DFT results

## Ge1 Si2 in P-3m1, #164, pressurized to 1 GPa
Tersoff (force field) results
atomic volume: 20.6 Å^3/atom

## Cu2 Ge1 Mg1 Te4 in I-42m, #121
MS2 results
atomic volume: 27.8 Å^3/atom

## HfPdCuIn in F-43m, +4.5% biaxial strain in the (110) plane
HSE03 results
atomic volume: 17.9 Å^3/atom

## ZnSiO3 in R3c
mBEEF results
atomic volume: 8.4 Å^3/atom
experiment: ZnSiO3 (C2/c): volume = 11.05 Å³/atom (diffraction)